[DFT (PBEsol)] ordered Mg7Al0.5Ga0.5 [Amm2]: unit-cell parameter a = 10.10 angstrom, unit cell dimension b = 6.287 angstrom, c-axis length = 10.83 angstrom, theoretical density = 2.110 g cm⁻³, avg. NN distance r_NN = 3.061 angstrom, smallest first-neighbour distance of gallium = 3.025 angstrom
[DFT (PBEsol)] MnRhNiSn [F-43m]: unit-cell parameter a = 6.106 angstrom, theoretical density = 9.782 g cm⁻³, avg. NN distance r_NN = 2.644 angstrom, smallest first-neighbour distance of tin = 2.644 angstrom, first-shell Sn bond distance (max.) = 2.644 angstrom
[DFT (PBEsol)] YScAlN3 [P3m1], +1% biaxial strain in the (0001) plane: unit-cell parameter a = 3.212 angstrom, c-axis length = 7.669 angstrom, theoretical density = 4.916 g cm⁻³, avg. NN distance r_NN = 2.223 angstrom, smallest first-neighbour distance of nitrogen = 2.156 angstrom, first-shell N bond distance (max.) = 2.350 angstrom
[DFT (PBE)] wurtzite gallium phosphide: unit-cell parameter a = 3.880 angstrom, c-axis length = 6.394 angstrom, theoretical density = 4.012 g cm⁻³, avg. NN distance r_NN = 2.380 angstrom, smallest first-neighbour distance of gallium = 2.380 angstrom, first-shell Ga bond distance (max.) = 2.392 angstrom; vs experiment: GaP (P63mc): a = 3.839, c = 6.34 Å (nanostructure, powder X-ray diffraction); GaP (zinc blende, F-43m): density 4.138 g/cm³